r2SCAN predicts that a neutral Ni-on-B antisite in HfNi2B2 (I4/mmm) (25-atom cell) has a density of states within about 0.4 eV of the Fermi level of 0.546 states/eV per atom. r2SCAN+rVV10 gives TiPdNiAu (I-4m2) a volume of 14.2 Å³ per atom. SOGGA predicts that Ir₅Pt₃Ni₂ (#8) (remark: doubtful: it includes the strain energy of another functional's geometry) has an energy of mixing from Ir4Ni and Pt4Ni in the R-3m structure of 46.19 meV/atom. r2SCAN gives Ta₁₁Ru (#12) a density of states within about 0.4 eV of the Fermi level of 1.007 states/eV per atom. HISS gives a (112̄0)-oriented surface of RbScTe₂ (#166) (t_film = 4.3 Å) a calculated smallest direct gap of 3.012 eV. PET-MAD-S 1.6 (machine-learned potential) gives the (010) surface of WRh5 (Amm2) (6.8 Å film) a surface energy of 2.89 J/m². PBEsol predicts that AlH3 (Cmcm) has a lattice constant a of 6.477 Å, a lattice constant b of 10.94 Å and a lattice constant c of 6.486 Å. Experimentally, it has a = 6.47, b = 11.117, c = 6.562 Å (powder neutron diffraction, on the paper's own axes). OFR2 predicts that a neutral Ga monovacancy (next to 10 Ga and 2 Mg) in MgGa₅ (#155) (24-atom simulation cell) has a density of states within about 0.4 eV of the Fermi level of 0.384 states/eV per atom. r2SCAN+SOC gives a neutral In antisite on the Pt site (site 2 of 3) in La₂Pt₄InSi₃ (#115) (30-atom cell, chemical potentials of the pure elements) (remark: doubtful: it includes the strain energy of another functional's geometry) a formation energy of 1.61 eV. r2SCAN gives Mo substituting for Ta in TaIr2Cu (P4/mmm) (1 in 8) a lattice constant a of 3.987 Å, a lattice constant c of 3.600 Å, a mean distance from the doped site to its 12 nearest neighbours of 2.714 Å and a change in volume per atom of -0.309 %. SOGGA predicts that ZrV₂N₄ (#63) has a density of states within about 0.4 eV of the Fermi level of 0.539 states/eV per atom. WC predicts that Co2PtNi (I4/mmm) has a calculated band gap of 0.00 eV. LDA predicts that a (101)-oriented surface of BeCu₂I₄ (#121) (t_film = 5.3 Å) has a calculated band gap of 2.47 eV. HSE06 gives SrPt3Si2 (P63/mmc) (remark: doubtful: it includes the strain energy of another functional's geometry) a formation energy of -0.94 eV per atom. HSEsol predicts that a sheet of WMoS2Se2 (C2/m) (1 layer) has a calculated smallest direct gap of 2.177 eV. In experiments on WMoS2Se2 (alloy, P63/mmc), the optical gap is 1.74 eV (nanostructure, UV-Vis absorbance). PET-OMat-S (machine-learned potential) gives a neutral Zn interstitial in Ba₂SrZn (#123) (32-atom cell, chemical potentials of the pure elements) a formation energy of -0.05 eV. HSE06 gives Pt₄Cu₅ (#139) (remark: doubtful: it includes the strain energy of another functional's geometry) a formation energy of -0.16 eV per atom. HSE06 gives the (010) surface of Cd2ZnS2Te (Cm) (8.3 Å film) a calculated smallest direct gap of 2.639 eV. HSE06 predicts that Cs2PdSe2 (Pbam) has a density of 5.328 g/cm³, a mean distance to the nearest neighbour of 2.979 Å, a lattice constant a of 7.704 Å, a lattice constant b of 11.20 Å, a lattice constant c of 3.830 Å and a mean distance from Se to its 2 nearest neighbours of 2.502 Å. PBEsol predicts that VCo₂Ge (#139) has a density of states within about 0.4 eV of the Fermi level of 1.110 states/eV per atom, a spin polarisation near the Fermi level of 10.84 %, a shear modulus (Hill average) of 62.49 GPa, a Young's modulus (Hill average) of 171.4 GPa, an elastic constant C11 of 355.8 GPa and an elastic constant C12 of 98.90 GPa. r2SCAN gives InSn2Se4 (I-42d) a volume of 28.7 Å³ per atom. HISS gives a (110) thin film of Ti₂MoMn₃ (approximately 8 Å thick, with Re on the outermost Mn sites) a calculated band gap of 0.00 eV. HSE12 gives an atomically thin sheet of Ge₂AlTaO₆ an electron affinity of 2.51 eV. SOGGA predicts that Ni2Cu13 (P-1) has a density of states within about 0.4 eV of the Fermi level of 0.433 states/eV per atom.